First-principles data

(110) Zr₃Au surface (P4/mmm), 4.5 Å film by PBEsol => D(E) averaged from about 0.2 eV below to about 0.2 eV above EF 1.420 states/eV per atom
(110) TiTa₂NbC₄ surface (P4/mmm), 8.8 Å film by HSE06 => D(E) averaged from about 0.2 eV below to about 0.2 eV above EF 0.225 states/eV per atom
SrAuCuGe2 (I-4m2) by r2SCAN+SOC => D(E) averaged from about 0.2 eV below to about 0.2 eV above EF 0.310 states/eV per atom
B2 ScPt (Pm-3m) by HSE06 => D(E) averaged from about 0.2 eV below to about 0.2 eV above EF 0.467 states/eV per atom, mean Fermi velocity ⟨vF⟩ 9.211 10⁵ m/s
Mg3Y3Au2Cu (P-62m), (10-10) surface, 19.6 Å film by WC => D(E) averaged from about 0.2 eV below to about 0.2 eV above EF 0.863 states/eV per atom
(100) YPd₂Ge₂ surface (I4/mmm), 8.4 Å film by r2SCAN+SOC => D(E) averaged from about 0.2 eV below to about 0.2 eV above EF 0.550 states/eV per atom
TaRu₃, (0001) film, about 9 Å thick, with Al for the outermost Ru by HSE06 => D(E) averaged from about 0.2 eV below to about 0.2 eV above EF 0.592 states/eV per atom
HfIn₂, (010) film, about 14 Å thick, with Sn for the outermost In by HSE06 => D(E) averaged from about 0.2 eV below to about 0.2 eV above EF 0.356 states/eV per atom
Sr₂CuWO₆ (I4/m) by LDA => D(E) averaged from about 0.2 eV below to about 0.2 eV above EF 0.326 states/eV per atom, max. atomic spin moment ms 0.000 μB [experimental value: ordered moment 0.57 μB (for Cu, 3 K, high-flux neutron powder diffraction)]
(110) Ti₃WIr₂ surface (P4/mmm), 8.8 Å film by r²SCAN => D(E) averaged from about 0.2 eV below to about 0.2 eV above EF 0.827 states/eV per atom
(110) VCrMnSi surface (F4̄3m), 8.0 Å film by LDA (remark: doubtful) => D(E) averaged from about 0.2 eV below to about 0.2 eV above EF 1.038 states/eV per atom, spin polarization ratio near the Fermi energy -14.08 %, max. atomic spin moment ms 2.134 μB
V₂Ru (P3̄m1) by OFR2 => D(E) averaged from about 0.2 eV below to about 0.2 eV above EF 0.755 states/eV per atom, mean Fermi velocity ⟨vF⟩ 4.150 10⁵ m/s
(010) Ni₃Sb₂As₂ surface (P2₁/c), 12.7 Å film by r2SCAN+rVV10 => D(E) averaged from about 0.2 eV below to about 0.2 eV above EF 0.569 states/eV per atom
(101̄0) NbAu₂ surface (P6/mmm), 16.0 Å film by HSEsol+SOC => D(E) averaged from about 0.2 eV below to about 0.2 eV above EF 0.457 states/eV per atom
(111) L12 AgCu₃ surface (Pm3̄m), 8.6 Å film by TM => D(E) averaged from about 0.2 eV below to about 0.2 eV above EF 0.278 states/eV per atom
InBi₂Se₄ (R3̄m), sheet, 2 layers by rVV10 => D(E) averaged from about 0.2 eV below to about 0.2 eV above EF 0.632 states/eV per atom
(001) TaW₅Mo₆ surface (Immm), 6.7 Å film by PBEsol => D(E) averaged from about 0.2 eV below to about 0.2 eV above EF 0.917 states/eV per atom
Ti3TaAl2C2 (P3m1) by HSE06 => D(E) averaged from about 0.2 eV below to about 0.2 eV above EF 0.262 states/eV per atom
(001) Cu₂InSn surface (Pmmn), 7.1 Å film by SOGGA (remark: doubtful) => D(E) averaged from about 0.2 eV below to about 0.2 eV above EF 0.382 states/eV per atom
(0001) InAu₃Sn₃ surface (R3̄), 11.9 Å film by SCAN+rVV10 => D(E) averaged from about 0.2 eV below to about 0.2 eV above EF 0.424 states/eV per atom
(001) Co₂Ag₂Cu₃ surface (C2/m), 11.8 Å film by PBEsol => D(E) averaged from about 0.2 eV below to about 0.2 eV above EF 0.850 states/eV per atom, spin polarization ratio near the Fermi energy -65.39 %, max. atomic spin moment ms 1.664 μB
VWSi₄ (P4/mmm) by r²SCAN => D(E) averaged from about 0.2 eV below to about 0.2 eV above EF 0.285 states/eV per atom
HfRuPdGa (I-4m2), (100) surface, 10.5 Å film by WC => D(E) averaged from about 0.2 eV below to about 0.2 eV above EF 0.543 states/eV per atom
(112̄0) AgCuZn₂ surface (R3̄m), 8.2 Å film by vdW-DF-C09 (remark: doubtful) => D(E) averaged from about 0.2 eV below to about 0.2 eV above EF 0.285 states/eV per atom
(112̄0) Ti₃AgS₆ surface (R3̄), 11.7 Å film by r2SCAN+D3(BJ)-ATM => D(E) averaged from about 0.2 eV below to about 0.2 eV above EF 0.387 states/eV per atom
(001) WSi surface (P4/nmm), 11.2 Å film by LDA => D(E) averaged from about 0.2 eV below to about 0.2 eV above EF 0.824 states/eV per atom
C40 VSi2 (P6422), (11-20) surface, 9.8 Å film by PBEsol => D(E) averaged from about 0.2 eV below to about 0.2 eV above EF 0.721 states/eV per atom
(001) Sc₃SeS₂ surface (Immm), 5.6 Å film by HSE06 => D(E) averaged from about 0.2 eV below to about 0.2 eV above EF 0.628 states/eV per atom
(110) Y₅PtZn₄ surface (P4/mmm), 5.0 Å film by r2SCAN+SOC => D(E) averaged from about 0.2 eV below to about 0.2 eV above EF 1.161 states/eV per atom
(100) ordered Ga₀.₇Al₀.₃ surface (C2/m), 7.4 Å film by r²SCAN => D(E) averaged from about 0.2 eV below to about 0.2 eV above EF 0.367 states/eV per atom
NbCu₂ (P6/mmm) by mBEEF => D(E) averaged from about 0.2 eV below to about 0.2 eV above EF 0.279 states/eV per atom, mean Fermi velocity ⟨vF⟩ 5.714 10⁵ m/s
ZrSnS₂Te₂ (Pm) by HSE06+D3(BJ) => D(E) averaged from about 0.2 eV below to about 0.2 eV above EF 0.215 states/eV per atom